PET-OMat-S+D3(BJ) (machine-learned potential) gives hexagonal RbAgS [P6₃/mmc, #194] (remark: without LO-TO splitting) a highest Γ-point phonon frequency of 204 cm-1.
PET-OMAD-S (machine-learned potential) gives wurtzite GaAs [P63mc] a relative energy vs. the sphalerite-type polymorph of 3.83 meV per atom.
HSE06 predicts that scheelite-type SrMoO₄ [I4₁/a, #88] has a theoretical band gap Eg of 5.22 eV.
r²SCAN gives monoclinic Rb₂AuCuSe₂ [C2/m, #12] a formation energy from the elements of -0.85 eV per atom.
MACE-MPA-0 (machine-learned potential) gives tetragonal Au₄Zn₂Al [I4/mmm, #139] a formation energy from the elements of -0.23 eV per atom.
MACE-MPA-0 (machine-learned potential) predicts that trigonal CeZrPd₂Sb₂ [P-3m1, #164] (remark: not the ground state) has an elastic constant C44 of 42.83 GPa, a ν (Hill average) of 0.317, a longitudinal wave velocity of the polycrystalline aggregate of 4.067 km s⁻¹, a transverse wave speed cT in a polycrystalline solid of 2.106 km s⁻¹ and a Debye temperature (elastic) of 250.6 K.
rVV10 gives V4C2AsP3 [Pm] a formation energy from the elements of -0.34 eV per atom.
GAM predicts that rhombohedral Pb₄SnS₄Se [R-3m, #166] ((0001)-plane biaxial strain: -1%) (remark: without LO-TO splitting) has a highest Γ-point phonon frequency of 218 cm-1.
r²SCAN predicts that diamond-cubic Ge [Fd-3m] has a V/N of 22.8 Å³ per atom. Experiment gives it a volume of 22.63 Å³/atom (diffraction).
rev-vdW-DF2 gives orthorhombic Sc₂TiN [Immm, #71] a theoretical band gap Eg of 0.00 eV.
HSE06 gives tetragonal Ti₄GaSi [I422, #97] a V/N of 15.8 Å³ per atom.
r²SCAN+D3(BJ) predicts that trigonal Y₃BiSe₄F₄ [P3m1, #156] has an electron band mass of 0.39 m_0.